compound, symmetry, case, method, remark, result, experiment
cubic SnMg, No. 221, at the lattice parameters of InSn, LDA+SOC, -, density of states within about 0.2 eV of the Fermi level 0.520 states/eV per atom, -
trigonal ZrAl2PbO6, No. 164, -, TM, -, hole mass (harmonic mean over directions) 1.418 m_e, -
orthorhombic Ga4PNSb2, No. 38, -, SCAN+rVV10, -, volume 21.4 Å³/atom, -
orthorhombic CuAgLa2, No. 38, -, PBEsol, -, bulk modulus 53 GPa, -
orthorhombic AuPdPtLa, No. 47, -, PBEsol, -, energy of formation -0.73 eV/atom, -
BaSr3CaTe5, Cm, -, PBEsol, -, density 4.951 g/cm³; mean distance to the nearest neighbour 3.255 Å; lattice constant a 15.51 Å; lattice constant b 4.678 Å; lattice constant c 11.46 Å; β of the conventional cell 119.5 °, -
tetragonal ordered AgBr0.75I0.25, No. 121, -, PBEsol, -, elastic constant C33 38.65 GPa; elastic constant C44 7.21 GPa; Poisson's ratio (Hill average) 0.439; longitudinal speed of sound in a polycrystal 2.751 km/s; transverse speed of sound in a polycrystal 0.907 km/s; elastic Debye temperature 98.86 K, -
MgZn2S2Se, P3m1, on the lattice of CdZn2S2Se, evGW0@r²SCAN, -, theoretical band gap 3.15 eV, -
monoclinic Mg5CaSe6, No. 12, (100)-plane biaxial strain: +1%, HSE06+BSE, -, refractive index at 589 nm with excitons 2.694, -
tetragonal BiBa2K2Sb, No. 115, (1+1) SL, AM05, doubtful: it includes the strain energy of another functional's geometry, energy of formation -0.69 eV/atom, -
tetragonal yttrium dicarbide, -, -1% [110] uniaxial strain, r2SCAN, -, "density of states within about 0.2 eV of the Fermi level 0.246 states/eV per atom; mean Fermi velocity 9.518 10⁵ m/s; energy relative to the unstrained cell 0.932 meV/atom; uniaxial stress, positive in tension -2.184 GPa", -
rhombohedral CaBaAsBr, No. 166, -, HSE06, -, theoretical band gap 2.83 eV, -
orthorhombic BiTaO4 (bismuth tantalate), No. 36, -, HSE06, -, theoretical smallest direct gap 4.339 eV, "BiTaO4 (P-1): band gap = 2.77 eV (powder, UV-visible diffuse reflectance)"
SnTiGe2Te2, P4mm, -, WC, -, density of states within about 0.2 eV of the Fermi level 0.436 states/eV per atom, -
tetragonal Al2SiS, No. 122, +2% [100] uniaxial strain, r2SCAN, -, lowest optical phonon at the zone centre (negative if imaginary) 129.0 cm⁻¹; mean lattice thermal conductivity at 300 K 22.83 W/(m K); lattice thermal conductivity across the c axis at 300 K 23.04 W/(m K); lattice thermal conductivity along the c axis at 300 K 22.41 W/(m K); mean lattice thermal conductivity at 300 K with a single isotope of each element 22.98 W/(m K), -
rhombohedral AlB3N3P, No. 160, -, r2SCAN, -, energy of formation -0.70 eV/atom, -